Li<sub>3</sub>SnC<sub>2</sub> (Imm2, #44), under 4 GPa pressure
functional: vdW-DF-C09
volume per atom: 14.9 Å^3/atom

Sc7AlN8 (C2/m)
functional: MACE-MPA-0 (machine-learned potential)
remark: without LO-TO splitting
highest optical phonon frequency at Γ: 652 cm-1

α-Zr (P63/mmc)
functional: PET-OMAD-S (machine-learned potential)
volume per atom: 22.5 Å^3/atom
measured: volume 23.28 Å³/atom (diffraction)

NiO (P4/nmm), on the lattice of GeO
functional: r2SCAN+rVV10
⟨d<sub>NN</sub>⟩: 1.832 Å
mean bond length between the Ni site and its 4 nearest neighbours: 1.832 Å

FeSi-type PtAl, under 3 GPa pressure
functional: EAM (force field)
volume per atom: 15.0 Å^3/atom

InCr<sub>3</sub>Ga<sub>2</sub>O<sub>9</sub> (Cmcm, #63)
functional: PBE+U
cell length a: 9.680 Å
unit cell dimension b: 5.797 Å
c-axis lattice parameter: 12.03 Å

CaPbTi<sub>2</sub>O<sub>6</sub> (Pmm2, #25)
functional: optB88-vdW
computed minimum direct band gap: 2.740 eV

L12 ScPt3 (Pm-3m)
functional: PET-OMat-S (machine-learned potential)
volume per atom: 16.0 Å^3/atom
measured: volume 15.45 Å³/atom (diffraction)

Cd5S2Se3 (C2/m)
functional: r2SCAN meta-GGA
cell length a: 13.14 Å
unit cell dimension b: 3.962 Å
c-axis lattice parameter: 9.713 Å
volumetric mass density: 6.519 g/cm3
⟨d<sub>NN</sub>⟩: 2.747 Å
lattice angle β of the conventional cell: 119.6 deg

Au (Fm-3m)
functional: PW91
density of states N(E) averaged over approximately E<sub>F</sub> ± 0.2 eV: 0.276 states/eV per atom
mean Fermi speed: 13.64 10⁵ m/s

GeSi<sub>7</sub>C<sub>8</sub> (P3m1, #156)
functional: AM05
computed VBM–CBM gap: 1.87 eV

Ga<sub>4</sub>Al<sub>2</sub>P<sub>3</sub>N<sub>3</sub> (Pm, #6)
functional: DFT (PBEsol)
volume per atom: 15.2 Å^3/atom

LiRuIn2 (Fm-3m)
functional: DFT (PBE)
cell length a: 6.522 Å
volumetric mass density: 8.083 g/cm3
⟨d<sub>NN</sub>⟩: 2.824 Å
measured: a = 6.439 Å (diffraction)

KScPBr (R3m, #160)
functional: MACE-MPA-0 (machine-learned potential)
elastic stiffness constant C<sub>44</sub>: 15.83 GPa
Poisson's ratio (Voigt–Reuss–Hill average): 0.285
polycrystalline longitudinal elastic wave velocity v<sub>l</sub>: 4.568 km s⁻¹
S-wave velocity of the polycrystalline material: 2.506 km s⁻¹
θ<sub>D</sub> from elastic constants: 275.6 K

Li<sub>2</sub>TiWO<sub>6</sub> (R3, #146), under 9 GPa pressure
functional: DFT (PBEsol)
volume strain ε<sub>V</sub>: -7.933 %

Co7NiSi8 (R3), +1.5% biaxial strain in the (0001) plane
functional: DFT (PBEsol)
lattice strain Δd/d<sub>0</sub> of the (0001) planes: -1.070 %

Mn3Fe3Ge2 (P-6m2), -3% uniaxial strain along [0001]
functional: DFT (PBEsol)
volume per atom: 11.3 Å^3/atom

Cu3Au-type ScIr<sub>3</sub>, lattice fixed to that of ScPt<sub>3</sub>
functional: WC
density of states N(E) averaged over approximately E<sub>F</sub> ± 0.2 eV: 1.064 states/eV per atom
mean Fermi speed: 3.884 10⁵ m/s

TbZn<sub>2</sub>Ga (Fm-3m, #225)
functional: MACE-MPA-0 (machine-learned potential)
volume per atom: 18.3 Å^3/atom

vacancy-ordered double perovskite rubidium hexachlorostannate
functional: r2SCAN meta-GGA
computed VBM–CBM gap: 3.05 eV
measured: optical gap 4.42 eV (powder, diffuse reflectance)

TaNbN<sub>2</sub> (C2/m, #12), biaxial ε<sub>∥</sub> = -1.5%, (001) plane
functional: DFT-LDA
density of states N(E) averaged over approximately E<sub>F</sub> ± 0.2 eV: 0.186 states/eV per atom

Ga<sub>3</sub>Al<sub>2</sub>N<sub>5</sub> (R3m, #160), biaxial ε<sub>∥</sub> = +0.75%, (0001) plane
functional: DFT (PBEsol)
computed minimum direct band gap: 2.261 eV
measured: Al0.4Ga0.6N (alloy, wurtzite, P63mc): band gap 4.22 eV (film, 295 K, optical transmission)

chalcopyrite MgSiAs2 (I-42d)
functional: DFT (PBE)
volume per atom: 24.1 Å^3/atom

Co<sub>3</sub>PtSi<sub>4</sub> (R3, #146), uniaxial ε_[0001] = +2%, ε<sub>⊥</sub> = 0
functional: DFT (PBE)
remark: doubtful
strain energy: 4.701 meV per atom